Formula & Space group & Functional & Result & expt. \\
\hline
LaPd2 & P6/mmm & PBE & N(E) within ~0.2 eV of E_F 0.619 states/eV per atom; mean magnitude of the group velocity on the Fermi surface 4.288 10⁵ m/s & - \\
high-pressure rhombohedral KO₃Cl & - & LDA & calculated bandgap energy 4.93 eV & KO3Cl (P21/m): band gap = 8.0 eV (reflection and photoemission yield spectra) \\